Calculated properties

Bi3Te2Se (space group P3m1) by HSE06@PBE (remark: doubtful: the step to a band edge, which was taken from another method's bands, may not hold here) -> calculated smallest direct gap 0.399 eV
InBSb2 (space group R3m), under 3 GPa by r2SCAN+D4 -> calculated band gap 0.00 eV
TiMo (space group Cmmm), biaxial ε∥ = +0.5%, (001) plane by PET-OMat-S (machine-learned potential) -> volume 16.0 Å³/atom
Zr2Ge2TeO (space group P4mm), under 7.5 GPa by DFT (PBEsol) (remark: doubtful: the average over energy may be far from the value at the Fermi level itself, and can even change the other way) -> density of states within about 0.2 eV of the Fermi level 0.164 states/eV per atom
lithium zinc phosphide (space group F-43m) by DFT (PBE) -> volume 15.9 Å³/atom [experimental value: volume 16.08 Å³/atom (diffraction)]
TaPO5 (space group C2/c), biaxial ε∥ = -1.2%, (100) plane by DFT (r2SCAN) -> lattice constant a 7.459 Å, lattice constant b 7.289 Å, lattice constant c 7.334 Å, density 5.586 g/cm³, mean distance to the nearest neighbour 1.636 Å, shortest distance from P to its first shell of neighbours 1.518 Å
CuNi4FeS8 (space group F-43m) by DFT (PBEsol) -> volume 14.5 Å³/atom
ordered Hg0.5Zn0.5Te (space group P3m1) by WC -> lowest optical phonon at the zone centre (negative if imaginary) 25.41 cm⁻¹